Li4Cd2SnGeS8 [Pm], under 1 GPa / PBE+D3(BJ) / calculated smallest direct gap 2.233 eV
In2BP2As [Imm2] / PBEsol / formation energy -0.06 eV per atom
orthorhombic nickel monosilicide [Pnma] / r²SCAN / longest distance from Ni to its first shell of neighbours 2.685 Å
Ni3Cu3Sb2 [P-4m2] / MACE-MPA-0 (machine-learned potential) / elastic constant C44 46.33 GPa
zirconium germanate [Pmma] / rigid-ion Morse (force field) / lowest optical phonon at the zone centre (negative if imaginary) 60.57 cm⁻¹
GeSiO4 [C2], uniaxial strain ε = +1.5% along [001] / r²SCAN / calculated smallest direct gap 5.061 eV
hafnium orthosilicate [P4/mmm] / r²SCAN / volume 9.3 Å³ per atom; vs lab value: HfSiO4 (I41/amd): volume = 10.73 Å³/atom (diffraction)
Al5P2As3 [Imm2], at the lattice parameters of Ga5P2As3 / r²SCAN / hole mass (harmonic mean over directions) 0.407 m_e
Y3Sc2InN6 [P2/m], uniaxial strain ε = +0.75% along [100] / PBEsol / lattice constant a 5.788 Å / lattice constant b 3.328 Å / lattice constant c 8.139 Å / density 5.885 g/cm³ / mean distance to the nearest neighbour 2.322 Å / shortest distance from Sc to its first shell of neighbours 2.293 Å
Zn2SSe [P3m1], (0001) plane strained biaxially by -2.4% / PBEsol / calculated smallest direct gap 1.289 eV
Cd4HgTe5 [R3m], -0.8% biaxial strain in the (0001) plane / PET-OMat-S (machine-learned potential) / volume 36.1 Å³ per atom
ScGe2SbSe5 [P3m1] / r2SCANh / calculated smallest direct gap 1.184 eV
chalcopyrite copper gallium telluride / LDA (remark: doubtful: the gap is so narrow that the bands may be inverted) / hole mass (harmonic mean over directions) 0.073 m_e; vs lab value: CuGaTe2 (I-42d): hole mass = 0.65 m_e (powder, doped, 300 K, density-of-states mass from measured Seebeck and Hall data)
HfTaN2 [P-6m2] / PBE / density of states within about 0.2 eV of the Fermi level 0.332 states/eV per atom / mean Fermi velocity 4.815 10⁵ m/s
Fe3Ga3N4Cl4 [Imm2], (001) plane strained biaxially by +2.4% / MACE-MPA-0 (machine-learned potential) / energy relative to the unstrained cell 6.249 meV/atom / mean in-plane stress, positive in tension 2.556 GPa
Al2BN3, 2D slab, ε_biax = -1% in plane / PBE / energy relative to the unstrained cell 6.456 meV/atom / mean in-plane stress, positive in tension -2.622 N/m
LiSrMnF6 [Cc] / PBE+U / formation energy -3.38 eV per atom
B2 AuZn [Pm-3m] / LDA / formation energy -0.22 eV per atom; vs lab value: formation enthalpy = -46.1 kJ/mol (298 K)
tetragonal zircon BVO, uniaxial strain ε = -2.4% along [110] / PBE / hole mass (harmonic mean over directions) 0.875 m_e / energy relative to the unstrained cell 1.098 meV/atom / uniaxial stress, positive in tension -0.917 GPa
Hf3WO8 [P-4m2] / PET-OMat-S (machine-learned potential) / elastic constant C44 54.49 GPa / Poisson's ratio (Hill average) 0.280 / longitudinal speed of sound in a polycrystal 5.443 km/s / transverse speed of sound in a polycrystal 3.007 km/s / elastic Debye temperature 448.5 K
stannite Cu2CdSiTe4 [I-42m], under 8 GPa / HSE06 / calculated band gap 1.37 eV
BiScSe2Te, 2D slab / PBEsol (remark: doubtful) / electron affinity 3.81 eV
cubic CsTlCl3 [Fm-3m], +3% uniaxial strain along [111] / HSE06@PBE / calculated smallest direct gap 1.674 eV
Al4P3Sb [Amm2] / SevenNet-l3i5 (machine-learned potential) / volume 22.9 Å³ per atom